DFT results

## AuCdIn8 (C222, No. 21)
GGA-PBEsol results
volume: 25.1 Å³ per atom

## HfZrSe4, sheet, +2% biaxial strain in its plane
HSE06@PBE results
calculated band gap: 1.59 eV

## Al3C5Hf3 (P63/mmc, No. 194), under biaxial strain of +1% in the (0001) plane
PET-MAD-S 1.6 (machine-learned potential) results
volume: 12.1 Å³ per atom

## GeO8Si3 (C2, No. 5), [010]–[001] shear strain: +1.12%
rigid-ion Morse (force field) results
energy relative to the unstrained cell: 0.342 meV/atom
shear stress: 0.676 GPa

## Co7Mo3Nb3 (R3m, No. 160)
DFT-LDA results
formation energy: -0.21 eV per atom

## AlLaO6Sc2 (R3, No. 146)
GGA-PBE results
elastic constant C13: 93.28 GPa
elastic constant C33: 228.8 GPa
elastic constant C44: 54.87 GPa
Poisson's ratio (Hill average): 0.318
longitudinal speed of sound in a polycrystal: 7.080 km/s
transverse speed of sound in a polycrystal: 3.661 km/s

## Al5Ta3W2 (P4/mmm, No. 123)
MACE-MPA-0 (machine-learned potential) results
formation energy: -0.10 eV per atom

## ZnSiO3 (Ibam)
GGA-PBEsol results
volume: 14.2 Å³ per atom
experiment: ZnSiO3 (C2/c): volume = 11.05 Å³/atom (diffraction)

## Cd6S3Se2Te (Cm), -0.5% uniaxial strain along [001]
PET-OMat-S (machine-learned potential) results
energy relative to the unstrained cell: 0.090 meV/atom
uniaxial stress, positive in tension: -0.198 GPa

## ClLi4P (R-3m, No. 166)
PBE+D3(BJ) results
calculated smallest direct gap: 0.785 eV

## Ca3InNiO6 (R-3c)
PBE+U results
formation energy: -2.47 eV per atom

## Bi2CaPd4Zr (R-3m, No. 166)
GGA-PBE results
density of states within about 0.2 eV of the Fermi level: 0.258 states/eV per atom

## Co3PtSi4 (R3, No. 146)
MACE-MPA-0 (machine-learned potential) results
formation energy: -0.52 eV per atom

## CaMnSSe (Cm, No. 8), -0.8% uniaxial deformation along [100]
GGA-PBEsol results
net magnetic moment: 0.00 μB per atom

## zinc-blende CdS (F-43m, No. 216), (001) biaxial strain, ε∥ = +3%, ε⊥ = 0
PBE+D4 results
remark: doubtful
mean electronic relative permittivity: 6.447
long-wavelength refractive index (mean over directions): 2.539
experiment: unstrained CdS (hawleyite, F-43m): refractive index = 2.5 (at 589 nm); unstrained CdS (zincblende, F-43m): electronic permittivity = 5.27

## SSiZr (P4/nmm, No. 129), +0.8% uniaxial deformation along [100]
GGA-PBE results
lowest optical phonon at the zone centre (negative if imaginary): 124.7 cm⁻¹

## AgAlCu (P3m1, No. 156), +2.4% uniaxial deformation along [0001]
GGA-PBEsol results
lattice constant a: 2.792 Å
lattice constant c: 6.562 Å
density: 7.438 g/cm³
mean distance to the nearest neighbour: 2.634 Å
shortest distance from Al to its first shell of neighbours: 2.573 Å
longest distance from Al to its first shell of neighbours: 2.826 Å

## Ge3Si4Sn5 (P3m1, No. 156), -1.5% uniaxial deformation along [1-100]
GFN1-xTB (tight binding) results
volume: 27.0 Å³ per atom

## PtS2 (P-3m1)
vdW-DF-cx results
shear modulus (Hill average): 48.05 GPa
Young's modulus (Hill average): 115.5 GPa
elastic constant C11: 229.4 GPa
elastic constant C12: 70.31 GPa
elastic constant C13: 39.14 GPa
elastic constant C33: 40.88 GPa

## CrN5Ti2Zr2 (Immm, No. 71), uniaxial strain ∥ [100]: +4.5%, transverse dimensions constant
PET-OMat-S (machine-learned potential) results
energy relative to the unstrained cell: 25.88 meV/atom
uniaxial stress, positive in tension: 16.58 GPa

## CNa6Te (Pmmm, No. 47)
GGA-PBEsol results
formation energy: 0.26 eV per atom

## GaTe (Pm-3m, No. 221)
GGA-PBE results
volume: 25.3 Å³ per atom
experiment: GaTe (C2/m): volume = 29.94 Å³/atom (diffraction)

## Mn5Se8 (C2/m)
RPBE results
remark: doubtful: it includes the strain energy of another functional's geometry
formation energy: -0.30 eV per atom

## Y2PICl2 (Pmmm)
GGA-PBEsol results
density: 3.982 g/cm³
mean distance to the nearest neighbour: 2.768 Å
lattice constant a: 5.476 Å
lattice constant b: 5.478 Å
lattice constant c: 5.653 Å
mean distance from the I site to its 2 nearest neighbours: 2.826 Å

## NbO4Ta (Cmmm, No. 65)
CHGNet 0.3.0 (machine-learned potential) results
remark: without LO-TO splitting
highest zone-center phonon frequency: 474 cm⁻¹

## C3GeSn4 (Amm2, No. 38)
PET-MAD-S 1.6 (machine-learned potential) results
remark: without LO-TO splitting
highest zone-center phonon frequency: 574 cm⁻¹

## CSi2 (P3m1, No. 156)
DFT-LDA results
volume: 12.4 Å³ per atom

## CsInO2 (P63/mmc, No. 194), at p = 16 GPa
GW (G0W0@PBE) results
calculated band gap: 4.13 eV

## Ir3LaSi2 (P6/mmm, No. 191), at p = 5 GPa
DFT-LDA results
density of states within about 0.2 eV of the Fermi level: 0.243 states/eV per atom

## rutile TiO2 (P42/mnm), +0.75% biaxial strain in the (100) plane
DFT-LDA results
volume: 10.1 Å³ per atom
experiment: unstrained TiO2 (P42/mnm): volume = 10.39 Å³/atom (300 K, diffraction)

## MgO6Si2Zn (R3, No. 146), -2.4% uniaxial deformation along [11-20]
HSE results
calculated smallest direct gap: 6.832 eV

## AsNbO10Ta2 (Pm, No. 6), at p = 10 GPa
GGA-PBE results
longest distance from Nb to its first shell of neighbours: 2.221 Å
change in volume: -5.373 %